First-principles data

Within MACE-MPA-0 (machine-learned potential), tetragonal Y2Cr2O3S3 in P-4m2 (remark: without LO-TO splitting) is found to have a highest zone-center phonon frequency of 585 cm-1. tetragonal TiMoRu2 in P4/mmm (uniaxially strained by +3% along [001]) was studied in PET-OMAD-S (machine-learned potential), where its volume equals 14.3 Å³/atom. As measured, BN (P-6m2) has an optical gap of 6.04 eV (deep-UV cryogenic micro-photoluminescence of the exciton). Within HSE06@PBE, hexagonal boron nitride in P-6m2 is found to have a computed band gap of 5.64 eV. Within PET-OMAD-S (machine-learned potential), tetragonal lanthanum orthoniobate in P-4m2 (same cell size and shape as LuNbO4) is found to have a lowest optical phonon at the zone centre (negative if imaginary) of -76.88 cm⁻¹. Measurements on unstrained GaP0.6As0.4 (alloy, F-43m) find a band gap of 2.1 eV (300 K). Within LDA, rhombohedral ordered GaP0.6As0.4 in R3m ((0001) in-plane biaxial strain of -1.5%) is found to have a computed band gap of 0.68 eV. Within PBE+SOC, orthorhombic NbWMoSi6 in Fmm2 is found to have a computed band gap of 0.00 eV. Within revPBE+D3(BJ), monoclinic ordered Ge0.5Sn2.5N4 in Pm (biaxially strained by +3% in the (001) plane, cell otherwise fixed) (remark: doubtful: it includes the strain energy of another functional's geometry) is found to have an energy relative to the unstrained cell of 35.35 meV/atom. Hg4GeS6 in Cc (-1.5% biaxial strain in the (001) plane) was studied in PBE, where its energy relative to the unstrained cell equals 2.462 meV/atom and its mean in-plane stress, positive in tension equals -0.978 GPa. Within PBE, Ta6RuCo6Ga16 in Fm-3m is found to have a formation energy of -0.23 eV/atom. Within PBE+U, trigonal V2Ag5O6 in P-31m is found to have a net magnetic moment of 0.15 μB/atom. tetragonal AgCu in P4/mmm (uniaxially strained by -3% along [001]) was studied in LDA, where its volume equals 13.5 Å³/atom. monoclinic Fe2CoNi in P2/m (uniaxially strained by +2% along [010]) was studied in LDA (VWN), where its net magnetic moment equals 1.83 μB/atom. Within PBE, trigonal ordered In0.5Al0.5BN2 in P3m1 is found to have a volume of 9.4 Å³/atom. Within PBEsol, tetragonal Cu2HfVO4 in P4/mmm (under an applied pressure of 8 GPa) is found to have a volume of 9.7 Å³/atom. monoclinic ordered Zr0.25Ti0.75O2 in P2 (uniaxially strained by +0.8% along [001]) was studied in MACE-MPA-0 (machine-learned potential), where its energy relative to the unstrained cell equals 0.503 meV/atom and its uniaxial stress, positive in tension equals 1.800 GPa. Within MACE-MPA-0+D3(BJ) (machine-learned potential), hexagonal potassium nonachlorodimolybdate(III) in P6_3/mmc is found to have a bulk modulus of 16 GPa. Within PBE, BaSrNiAsO6 in P4/nmm (remark: doubtful) is found to have a density of states within about 0.4 eV of the Fermi level of 0.377 states/eV per atom. LaTaO4 in C2/m was studied in AM05, where its computed smallest direct gap equals 4.134 eV. trigonal TiGeSi2O8 in P3m1 was studied in r2SCAN, where its volume equals 19.5 Å³/atom. hexagonal ZrMoN2 in P-6m2 ((10-10) in-plane biaxial strain of +1%) was studied in PBEsol, where its density of states within about 0.2 eV of the Fermi level equals 0.500 states/eV per atom, its energy relative to the unstrained cell equals 3.136 meV/atom and its mean in-plane stress, positive in tension equals 4.863 GPa. Within LDA, CdSnSeTe in Pmm2 (on the lattice of CdZnSeTe) is found to have a mean distance to the nearest neighbour of 2.518 Å and a mean distance from the Sn site to its 4 nearest neighbours of 2.695 Å. Within r2SCAN, CdSc2Te4 in I-4 (-4.5% uniaxial strain along [001]) is found to have a hole mass (harmonic mean over directions) of 1.784 m_e, an energy relative to the unstrained cell of 2.867 meV/atom and a uniaxial stress, positive in tension of -0.478 GPa. hcp palladium was studied in EAM (force field) (remark: without LO-TO splitting), where its highest zone-center phonon frequency equals 205 cm-1. Within LDA, TiGe in P-3m1 (remark: doubtful: it includes the strain energy of another functional's geometry) is found to have a formation energy of 0.13 eV/atom. Within PBE, rhombohedral In6GaN7 in R3m (remark: doubtful: it includes the strain energy of another functional's geometry) is found to have a formation energy of 0.10 eV/atom. Sc2Ti2O7 in C2/m (-0.75% biaxial strain in the (010) plane) was studied in r2SCAN, where its energy relative to the unstrained cell equals 1.130 meV/atom and its mean in-plane stress, positive in tension equals -1.665 GPa. Within HSE06, tetragonal ordered In0.5Sc0.25Al0.25N in I-4 (same cell size and shape as In2GaAlN4) is found to have a computed smallest direct gap of 3.259 eV. orthorhombic Ge3ZrO8 in Amm2 was studied in PBE, where its volume equals 11.4 Å³/atom. trigonal ordered In0.5Al0.5N in P3m1 was studied in SevenNet-0 (machine-learned potential), where its volume equals 13.3 Å³/atom. Within SevenNet-0 (machine-learned potential), B2NP in R3m (+2% biaxial strain in the (0001) plane) is found to have an energy relative to the unstrained cell of 13.16 meV/atom and a mean in-plane stress, positive in tension of 11.38 GPa. ScCu2GaO4 in C2/m was studied in SevenNet-0+D3(BJ) (machine-learned potential) (remark: without LO-TO splitting), where its highest zone-center phonon frequency equals 696 cm-1. CuAu-I Ga0.5Al0.5As ((001) in-plane biaxial strain of -1%) was studied in GFN1-xTB (tight binding), where its energy relative to the unstrained cell equals 1.215 meV/atom and its mean in-plane stress, positive in tension equals -0.869 GPa.